Simulation summary

Calculations on rhombohedral GaScAl$_2$O$_6$ (space group R3, no. 146) ((0001) biaxial strain, ε = -2%) with PET-MAD-S 1.6 (machine-learned potential) yield a volume of 9.2 Å³/atom.

With GGA-PBEsol, we obtain for orthorhombic Ag$_6$Cu$_6$Sn$_3$Sb (space group Pmm2, no. 25) a volume of 16.2 Å³/atom.

Calculations on hexagonal HgGa$_5$ (space group P$\bar{6}$m2, no. 187) with PET-OMAD-S (machine-learned potential) yield a volume of 18.9 Å³/atom.

With PET-OMat-S (machine-learned potential), we obtain for orthorhombic AuAg$_2$CuIn$_{12}$ (space group Pmm2, no. 25) ((100) biaxial strain, ε = +1.6%) a volume of 25.8 Å³/atom.

With GGA-PBEsol, we obtain for hcp copper (space group P6$_3$/mmc, no. 194) a volume of 11.4 Å³/atom. Experiment gives Cu (Fm-3m) a volume of 11.49 Å³/atom (180 K, diffraction).

With r²SCAN, we obtain for hexagonal CaZn$_2$ (space group P6/mmm, no. 191) ((0001) biaxial strain, ε = +1%) a volume of 21.5 Å³/atom.

Calculations on InGa3Al2N6 (space group P-4m2) (-0.75% biaxial strain in the (110) plane) with GGA-PBE yield a volume of 11.9 Å³/atom.

Calculations on Ga3AlAs4 (space group I-42m) (+1% uniaxial strain along [100]) with GFN1-xTB (tight binding) yield a volume of 23.5 Å³/atom.

Calculations on trigonal Hg$_2$Fe$_2$Nb$_2$O$_9$ (space group P$\bar{3}$c1, no. 165) with PBE+U yield a volume of 14.1 Å³/atom.

With PET-OMat-S+D3(BJ) (machine-learned potential), we obtain for monoclinic In$_3$GaSe$_4$ (space group Cm, no. 8) (uniaxial [010] strain of +2.4%) a volume of 28.4 Å³/atom.

Calculations on tetragonal copper(I) chloride (space group P4/nmm, no. 129) with PBE+U yield a volume of 23.3 Å³/atom. Measurements on CuCl (P63mc) find a volume of 21.25 Å³/atom (diffraction).

With vdW-DF, we obtain for MoWO5 (space group Amm2) a volume of 13.8 Å³/atom.